Computed values

Q: What does r2SCAN meta-GGA give for a neutral vacancy on the cadmium sublattice (V(Cd)) (site 1 of 5) in Cd₅MgSe₆ (P3m1) (48 atoms per supercell) (remark: doubtful: the moment doesn't fit the electron count, so bands are partly filled on this k-mesh)?
A: The calculated maximum bandgap in the neighbourhood of the Fermi energy is 1.154 eV and the calculated energy gap between occupied and unoccupied states is 0.000 eV.

Q: What does optB88-vdW give for a substitutional antimony impurity at the selenium site (Sb(Se)) (site 2 of 5) in Se₅S (P1) (6.67% Sb-doped)?
A: The calculated maximum bandgap in the neighbourhood of the Fermi energy is 0.301 eV and the calculated energy gap between occupied and unoccupied states is 0.000 eV.

Task: estimate the HSE06@PBE result for a neutral vacancy on the bromine sublattice (V(Br)) (6-fold site) in ordered Cs₀.₅Li₀.₅Br (P4/nmm) (32 atoms per supercell).
Answer: calculated maximum bandgap in the neighbourhood of the Fermi energy 3.800 eV, calculated energy gap between occupied and unoccupied states 0.560 eV, total spin moment ms of the cell 1 Bohr magnetons and largest local magnetic moment (spin contribution) 0.023 Bohr magnetons

Task: estimate the DFT (PBE) result for a substitutional nitrogen impurity at the oxygen site (N(O)) (3-fold site) in AlInO₃ (Imma) (16.7% N-doped).
Answer: calculated maximum bandgap in the neighbourhood of the Fermi energy 0.737 eV and calculated energy gap between occupied and unoccupied states 0.737 eV

Q: What does HSE06 hybrid DFT give for a substitutional aluminum impurity at the magnesium site (Al(Mg)) in Mg₄TeO₇ (F4̄3m) (sublattice concentration 1/8) (remark: doubtful)?
A: The calculated maximum bandgap in the neighbourhood of the Fermi energy is 1.321 eV, the total spin moment ms of the cell is 0.250 Bohr magnetons and the largest local magnetic moment (spin contribution) is 0.055 Bohr magnetons.

Task: estimate the HSE06 hybrid DFT result for a substitutional cadmium impurity at the indium site (Cd(In)) in Al₂InP₂As (P3m1) (25% Cd-doped) (remark: doubtful: the k-mesh, or the interpolation on it, may be too coarse).
Answer: calculated maximum bandgap in the neighbourhood of the Fermi energy 1.057 eV, total spin moment ms of the cell 0.000 Bohr magnetons and largest local magnetic moment (spin contribution) 0.000 Bohr magnetons

In the lab, MgZnO2 (alloy, P63mc) shows a band gap of 4.5 eV (film).
Q: What does PBE0@PBE give for MgZnO2 (R3m)?
A: The calculated maximum bandgap in the neighbourhood of the Fermi energy is 4.100 eV and the calculated energy gap between occupied and unoccupied states is 4.100 eV.

Task: estimate the DFT (PBEsol) result for a neutral vacancy on the silver sublattice (V(Ag)) in Cu₃AgO₂ (R3̄m) (24 atoms per supercell).
Answer: calculated maximum bandgap in the neighbourhood of the Fermi energy 0.860 eV and calculated energy gap between occupied and unoccupied states 0.000 eV

Task: estimate the SCAN result for a neutral hafnium antisite on the zirconium site (Hf(Zr)) (site 1 of 2) in ordered Hf₀.₂₅Zr₀.₇₅O₂ (Pmm2) (24 atoms per supercell).
Answer: calculated maximum bandgap in the neighbourhood of the Fermi energy 4.720 eV and calculated energy gap between occupied and unoccupied states 4.720 eV

Q: What does HSE06 hybrid DFT give for a substitutional manganese impurity at the iron site (Mn(Fe)) in rhombohedral bismuth iron oxide (sublattice concentration 1/6)?
A: The calculated maximum bandgap in the neighbourhood of the Fermi energy is 2.652 eV, the calculated energy gap between occupied and unoccupied states is 2.652 eV, the total spin moment ms of the cell is 1 Bohr magnetons and the largest local magnetic moment (spin contribution) is 3.928 Bohr magnetons.

Task: estimate the HSE06@PBE result for a neutral indium antisite on the gallium site (In(Ga)) in GaIn₃TeSe₃ (P3m1) (32 atoms per supercell).
Answer: calculated maximum bandgap in the neighbourhood of the Fermi energy 0.887 eV and calculated energy gap between occupied and unoccupied states 0.887 eV

Experiment gives Ba0.5Sr0.5TiO3 (alloy, Pm-3m) an optical gap of 3.2 eV (film, spin-coated at 8000 rpm on Si(100), annealed 850 C, reflectance Tauc plot).
Q: What does r2SCAN meta-GGA give for a substitutional iron impurity at the titanium site (Fe(Ti)) (site 1 of 2) in BST 50/50 (Pmm2) (sublattice concentration 1/8) (remark: doubtful: the run may have ended in a false, metastable or unconverged electronic or spin state)?
A: The calculated maximum bandgap in the neighbourhood of the Fermi energy is 0.546 eV and the calculated energy gap between occupied and unoccupied states is 0.546 eV.

Q: What does optB88-vdW give for a neutral Li interstitial in Hf3ZrO8 (I-42m) (24-atom cell)?
A: The calculated maximum bandgap in the neighbourhood of the Fermi energy is 3.518 eV and the calculated energy gap between occupied and unoccupied states is 0.133 eV.

Task: estimate the HSE06 hybrid DFT result for a neutral gallium antisite on the indium site (Ga(In)) (next to 3 As and 1 P) in Ga₂In₃P₃As₂ (Cm) (30 atoms per supercell).
Answer: calculated maximum bandgap in the neighbourhood of the Fermi energy 0.795 eV and calculated energy gap between occupied and unoccupied states 0.795 eV

Task: estimate the rev-vdW-DF2 result for a substitutional hafnium impurity at the bismuth site (Hf(Bi)) (next to 2 Se and 4 Te) in Bi₂Sb₄Se₂Te₇ (P1) (sublattice concentration 1/4).
Answer: calculated maximum bandgap in the neighbourhood of the Fermi energy 0.388 eV and calculated energy gap between occupied and unoccupied states 0.000 eV

When undoped SiO2 (P42/mnm) is measured, the optical gap is 8.75 eV (single crystal, 290 K, optical absorption threshold).
Q: What does HSE06@PBE give for a neutral oxygen interstitial (Oᵢ) in stishovite (silicon(IV) oxide) (24 atoms per supercell)?
A: The calculated maximum bandgap in the neighbourhood of the Fermi energy is 7.576 eV and the calculated energy gap between occupied and unoccupied states is 7.576 eV.

Q: What does HSE06 hybrid DFT give for a neutral Ge-on-Te antisite (next to 3 Sc) in Ge2Sc2Te5 (P-3m1) (36-atom cell) (remark: doubtful)?
A: The calculated maximum bandgap in the neighbourhood of the Fermi energy is 0.480 eV.

Task: estimate the HSE06 hybrid DFT result for a nanosheet of molybdenum(IV) selenide.
Answer: calculated maximum bandgap in the neighbourhood of the Fermi energy 2.063 eV and calculated energy gap between occupied and unoccupied states 2.063 eV

Experiment gives undoped KCl (phase not stated) a band gap of 8.5 eV (77 K).
Task: estimate the r²SCAN+D3(BJ)-ATM result for a substitutional selenium impurity at the chlorine site (Se(Cl)) in muriate of potash (Immm) ((110)-oriented, in-plane biaxial strain of -1%, 1 of 16 sites doped).
Answer: calculated maximum bandgap in the neighbourhood of the Fermi energy 3.642 eV and calculated energy gap between occupied and unoccupied states 0.776 eV

Task: estimate the r²SCAN+rVV10 result for GeSiN₂O (Cm).
Answer: calculated maximum bandgap in the neighbourhood of the Fermi energy 4.055 eV and calculated energy gap between occupied and unoccupied states 4.055 eV

In the lab, undoped GeS2 (amorphous) shows an optical gap of 3.15 eV.
Task: estimate the rVV10 result for a substitutional aluminum impurity at the germanium site (Al(Ge)) in germanium disulphide (C2/m) (sublattice concentration 1/12) (remark: doubtful: it relaxed to a cell whose proportions differ from the given one's by over 8%).
Answer: calculated maximum bandgap in the neighbourhood of the Fermi energy 1.368 eV and calculated energy gap between occupied and unoccupied states 0.000 eV

Experiment gives undoped NbPb2ScO6 (alloy, Pm-3m) a band gap of 3.2 eV (optical absorption edge).
Task: estimate the DFT (PBE) result for a substitutional nitrogen impurity at the oxygen site (N(O)) (next to 1 Nb, 1 Pb and 1 Sc) in NbPb₂ScO₆ (Amm2) (16.7% N-doped) (remark: doubtful: the moment doesn't fit the electron count, so bands are partly filled on this k-mesh).
Answer: calculated maximum bandgap in the neighbourhood of the Fermi energy 2.031 eV and calculated energy gap between occupied and unoccupied states 0.000 eV

Task: estimate the revPBE result for a neutral vacancy on the zinc sublattice (V(Zn)) in Zn₂MgCdSe₂Te₂ (Cmm2) (32 atoms per supercell).
Answer: calculated maximum bandgap in the neighbourhood of the Fermi energy 1.129 eV and calculated energy gap between occupied and unoccupied states 0.000 eV

In experiments on PbWO4 (I41/a), the optical gap is 3.8 eV (Urbach fit of room-temperature absorption edge).
Q: What does r²SCAN+rVV10 give for scheelite-type lead tungsten oxide (I4₁/a)?
A: The calculated maximum bandgap in the neighbourhood of the Fermi energy is 3.535 eV and the calculated energy gap between occupied and unoccupied states is 3.535 eV.

In experiments on MgTe (P63mc), the band gap is 3.49 eV (β, wurtzite, direct).
Task: estimate the HSE06 hybrid DFT result for wurtzite MgTe (P63mc).
Answer: calculated maximum bandgap in the neighbourhood of the Fermi energy 3.324 eV and calculated energy gap between occupied and unoccupied states 3.324 eV

Task: estimate the HSE06 hybrid DFT result for Cu₃AuOS (R3m).
Answer: calculated maximum bandgap in the neighbourhood of the Fermi energy 2.459 eV and calculated energy gap between occupied and unoccupied states 2.459 eV

As measured, undoped W0.5Mo0.5S2 (alloy, P63/mmc) has a band gap of 1.4 eV (photoluminescence at ambient conditions).
Q: What does DFT-LDA give for a substitutional antimony impurity at the molybdenum site (Sb(Mo)) in ordered W₀.₅Mo₀.₅S₂ (P6̄m2) (25% Sb-doped, under +2.25% (0001) epitaxial strain)?
A: The calculated maximum bandgap in the neighbourhood of the Fermi energy is 0.417 eV and the calculated energy gap between occupied and unoccupied states is 0.000 eV.

Task: estimate the r2SCAN meta-GGA result for a substitutional aluminum impurity at the germanium site (Al(Ge)) (site 5 of 5) in germanium carbide (Cm) (sublattice concentration 1/15).
Answer: calculated maximum bandgap in the neighbourhood of the Fermi energy 2.209 eV and calculated energy gap between occupied and unoccupied states 0.000 eV

Q: What does HSE06+D3(BJ) give for a neutral Mg vacancy (site 2 of 2) in Mg2CdZn3O6 (R3) (24-atom cell)?
A: The calculated maximum bandgap in the neighbourhood of the Fermi energy is 1.594 eV, the calculated energy gap between occupied and unoccupied states is 0.056 eV, the total spin moment ms of the cell is 2 Bohr magnetons and the largest local magnetic moment (spin contribution) is 0.407 Bohr magnetons.

Task: estimate the DFT (PBEsol) result for a substitutional carbon impurity at the nitrogen site (C(N)) (site 2 of 6) in Ga₅InN₆ (P3m1) (5.56% C-doped).
Answer: calculated maximum bandgap in the neighbourhood of the Fermi energy 1.136 eV and calculated energy gap between occupied and unoccupied states 0.000 eV

Experimentally, WO3 (P21/c) has a band gap of 2.7 eV (n-type).
Q: What does HSE06 hybrid DFT give for neutral hydrogen at an interstitial site (Hᵢ) in tungstia (Pm3̄m) (32 atoms per supercell)?
A: The calculated maximum bandgap in the neighbourhood of the Fermi energy is 1.117 eV, the calculated energy gap between occupied and unoccupied states is 1.117 eV, the total spin moment ms of the cell is 1 Bohr magnetons and the largest local magnetic moment (spin contribution) is 0.389 Bohr magnetons.

In experiments on MoWSe2S2 (alloy, P63/mmc), the optical gap is 1.74 eV (nanostructure, UV-Vis absorbance).
Q: What does rVV10 give for a substitutional arsenic impurity at the sulfur site (As(S)) (site 2 of 4) in MoWSe₂S₂ (P3m1) (sublattice concentration 1/12)?
A: The calculated maximum bandgap in the neighbourhood of the Fermi energy is 0.249 eV and the calculated energy gap between occupied and unoccupied states is 0.000 eV.